| compound | symmetry | system | theory | remark | result | expt. |
|---|---|---|---|---|---|---|
| Ca3W2O9 | R-3c, No. 167 | - | DFT (LDA) | - | formation energy from the elements -2.88 eV/atom | - |
| LiBiO3 | R-3c, No. 167 | fixed LiNbO3 cell | MACE-MPA-0 (machine-learned potential) | - | lowest optical-branch frequency at the BZ center (negative for an imaginary mode) -247.0 cm⁻¹ | - |
| Cs3CrF7 | P4/mbm | - | PBE+U | - | computed band gap on the k-point mesh, which may exceed the true gap (0 if below 0.1 eV) 0.87 eV | - |
| AgIn | P4/mmm, No. 123 | ε_biax = +1.2% in the (001) plane | r2SCAN+D4 | - | DOS within ~0.2 eV of EF 0.328 states/eV per atom; mean Fermi speed 12.16 10⁵ m/s; E_strained − E_unstrained 2.035 meV/atom; ⟨σ∥⟩ (tension positive) 1.334 GPa | - |
| Mg10GeBi | C2, No. 5 | ε_biax = +2.4% in the (001) plane | DFT (LDA) | - | volume 22.1 Å^3/atom | - |
| Sn2GeC | P-4m2, No. 115 | pressurized to 2 GPa | DFT-PBE | - | volume change -2.689 % | - |
| VNbO4 | Cmmm | - | DFT (LDA) | - | magnetic moment per atom 0.29 μB/atom | - |
| ThFe4Al8 | I4/mmm | +1.5% uniaxial strain along [110], other dimensions held | MACE-MPA-0 (machine-learned potential) | - | E_strained − E_unstrained 2.026 meV/atom; uniaxial stress (tension positive) 2.845 GPa | - |
| Sc3BPb | Pm-3m | - | DFT-PBEsol | - | bulk modulus B 85 GPa | - |
| ScGe2TaO6 | Fm-3m, No. 225 | pressurized to 4.5 GPa | DFT-HSE06 | - | computed minimum direct band gap 2.863 eV | - |
| ZrV2W3 | Cmmm, No. 65 | - | DFT (LDA) | - | DOS within ~0.2 eV of EF 0.899 states/eV per atom | - |
| ZnSnO3 | C2/m | - | HSE06@PBE | - | computed energy gap 2.58 eV | ZnSnO3 (R-3): optical gap 3.7 eV (at an unstated temperature, by optical absorption) |
| TiNbMo2 | C2/m, No. 12 | - | PET-OMat-S (machine-learned potential) | - | formation energy from the elements -0.06 eV/atom | - |
| hexagonal La2O2S | - | - | DFT-PBEsol | - | electron band mass 0.93 m_e | - |
| In5ScN6 | Cm, No. 8 | - | GFN1-xTB (tight binding) | - | volume 14.5 Å^3/atom | - |
| Pb2TiSnO6 | Pmm2 | +2% biaxial strain in the (100) plane | DFT-PBEsol | doubtful | direction-averaged hole mass mh (harmonic mean) 0.630 m_e | - |